{"formula": "Y4PdAl3", "sg": "Pmm2", "xc": "BEEF-vdW", "E_f [eV atom⁻¹]": -0.52}
{"formula": "CsMg4SbAs2", "sg": "P4/mmm", "case": "-1% biaxial strain parallel to (100)", "xc": "hybrid DFT (HSE06)", "computed band-gap energy [eV]": 1.55}
{"formula": "cinnabar (HgS)", "case": "under 0.5 GPa", "xc": "r2SCAN+D3(BJ)", "computed band-gap energy [eV]": 1.60, "experimental value": "HgS (P3121) at ambient pressure: band gap = 2.0 eV (red form)"}
{"formula": "ordered GeSe0.25Te0.75", "sg": "Pm", "xc": "hybrid DFT (HSE06)", "computed min. direct gap [eV]": 0.659}
{"formula": "Ti2Pt6B", "sg": "Fm-3m", "xc": "DFT (r2SCAN)", "cell volume per atom [Å³ per atom]": 14.7}
{"formula": "La7YO12", "sg": "Pm", "case": "under 3 GPa", "xc": "hybrid DFT (HSE06)", "computed band-gap energy [eV]": 3.69}
{"formula": "Heusler Ni2CuSn", "case": "-2% biaxial strain parallel to (111)", "xc": "DFT (r2SCAN)", "lattice parameter along the a axis [Å]": 5.870, "theoretical density [g/cc]": 9.848, "mean NN distance [Å]": 2.517, "minimum first-shell distance around Sn [Å]": 2.530, "maximum distance from Sn to its first-shell neighbors [Å]": 2.579, "relative change in the (111) interplanar spacing [%]": 1.630, "experimental value": "unstrained Ni2CuSn (Fm-3m): a = 5.932 Å (diffraction)"}
{"formula": "cubic LaAlO3", "xc": "PET-MAD-S 1.6 (machine-learned potential)", "cell volume per atom [Å³ per atom]": 10.8, "experimental value": "volume = 11.11 Å³/atom (diffraction)"}
{"formula": "KReBr6", "sg": "R-3", "xc": "PET-OMat-S (machine-learned potential)", "cell volume per atom [Å³ per atom]": 36.0}
{"formula": "GaAs5Se6Te3", "sg": "P3m1", "xc": "rev-vdW-DF2", "computed band-gap energy [eV]": 0.00}
{"formula": "ordered AlSb0.5P0.5", "sg": "I-42d", "xc": "TPSS", "energy at which optical absorption first reaches 10 per micrometre [eV]": 2.430, "reflectance at 589 nm [%]": 32.79, "n at 589 nm": 3.661, "extinction coefficient at 589 nm": 0.254, "n at 193 nm": 1.114, "extinction coefficient at 193 nm": 2.528}
{"formula": "PbHg2ZnTe4", "sg": "R3m", "xc": "optPBE-vdW", "remark": "doubtful: it includes the strain energy of another functional's geometry", "E_f [eV atom⁻¹]": -0.12}